HSEsol run on tetragonal CsPb2Br5 finished: calculated min. direct gap = 4.09 eV
vdW-DF-cx run on NaCrSi2O6 [C2/c] finished: atomic volume = 11 Å^3/atom; vs measured: volume 10.47 Å³/atom (diffraction)
B3LYP run on rock-salt cadmium(II) oxide finished: atomic volume = 14 Å^3/atom; vs measured: volume 12.95 Å³/atom (diffraction)
rVV10 run on monoclinic molybdenum dioxide finished: magnetic moment = 0.0 μB/atom
MS2 run on spinel cadmium chromite [Fd-3m, #227] finished: spin moment per Cr atom = 2.39 μB
RPBE run on marokite (CaMn2O4) finished: calculated min. direct gap = 2.13 eV
r2SCAN+D3 run on CsSmGeSe4 [P212121, #19] finished: heat of formation = -1.4 eV/atom
B3LYP run on caesium metavanadate [Pbcm, #57], r2SCAN-optimized structure (remark: it relaxed far from the starting structure) finished: calculated energy gap = 5.0 eV; vs measured: band gap 3.1 eV (powder, 295 K, diffuse reflectance)
BLYP run on copper oxysulfate [C2/m, #12] finished: spin moment per Cu atom = 0.51 μB; vs measured: ordered moment 0.86 μB (monoclinic dolerophanite, for Cu, 1.5 K, neutron powder diffraction)
vdW-DF-cx run on Ti2CS [P63/mmc, #194] finished: unit-cell edge length a = 3.175 Å, cell parameter along the c axis = 11.179 Å; vs measured: a = 3.209, c = 11.21 Å (Ti4C2S2 type, 298 K)
r²SCAN run on α-Zn3P2 [P42/nmc] finished: heat of formation = -0.3 eV/atom; vs measured: formation enthalpy -159.1 kJ/mol (298 K)
AM05 run on rock-salt silver(I) chloride [Fm-3m, #225] finished: elastic tensor component C33 = 64.7 GPa, elastic tensor component C44 = 5.5 GPa, elastic tensor component C66 = 5.5 GPa; vs measured: C44 6.25 GPa (NaCl structure, single crystal, 298 K)
GGA-PBEsol run on Dy-211 (BaDy2CuO5) finished: heat of formation = -2.8 eV/atom
r2SCAN+rVV10 run on europium iron garnet [Ia-3d, #230] finished: modulus of elasticity in shear (isotropic) = 72.1 GPa, E_iso = 188 GPa, Poisson's ratio of a randomly oriented polycrystal = 0.302, elastic tensor component C11 = 261 GPa, elastic tensor component C12 = 106 GPa, elastic tensor component C13 = 106 GPa; vs measured: shear modulus 74.5 GPa (garnet, 298 K, Hill average of single-crystal stiffnesses), Young's modulus 192.6 GPa (garnet, 298 K, Hill average of single-crystal stiffnesses), Poisson's ratio 0.293 (garnet, 298 K, Hill average of single-crystal stiffnesses), C11 251 GPa (garnet, single crystal, 300 K), C12 107 GPa (garnet, single crystal, 300 K)
LAK run on rock-salt europium(II) telluride [Fm-3m, #225] finished: atomic volume = 37 Å^3/atom; vs measured: volume 35.68 Å³/atom (diffraction)
PBE+D3 run on Li2Pd3B [P4332] finished: atomic volume = 13 Å^3/atom; vs measured: volume 12.83 Å³/atom (diffraction)
r2SCAN+rVV10 run on rock-salt MgS [Fm-3m] finished: highest vibrational frequency at Γ including longitudinal-transverse optical splitting = 411 1/cm, LO(Γ) frequency = 411 1/cm; vs measured: zone-centre LO phonon 430 cm⁻¹ (NaCl type)
vdW-DF-cx run on palladium cobaltate delafossite finished: unit-cell edge length a = 2.819 Å, cell parameter along the c axis = 17.720 Å; vs measured: a = 2.83, c = 17.743 Å (delafossite)
optB88-vdW run on hexagonal close-packed thulium finished: elastic tensor component C33 = 95.3 GPa, elastic tensor component C44 = 30.3 GPa, elastic tensor component C66 = 30.7 GPa; vs measured: C33 81.5 GPa (ultrasonic velocities at room temperature), C44 28.2 GPa (ultrasonic velocities at room temperature)
BLYP run on columbite manganese niobate finished: atomic volume = 12 Å^3/atom; vs measured: volume 11.73 Å³/atom (diffraction)
optB86b-vdW run on schreibersite (triiron phosphide) finished: unit-cell edge length a = 8.979 Å, cell parameter along the c axis = 4.349 Å; vs measured: a = 9.1, c = 4.45 Å (tetragonal)
rev-vdW-DF2 run on CePt [Cmcm, #63] finished: atomic volume = 23 Å^3/atom; vs measured: volume 23.78 Å³/atom (diffraction)
HSEsol run on alpha-anhydrous borax [P-1, #2] finished: heat of formation = -2.5 eV/atom; vs measured: formation enthalpy -777.7 kcal/mol (298 K, crystalline)
optB88-vdW run on C15 ScAl2 [Fd-3m, #227] finished: atomic volume = 18 Å^3/atom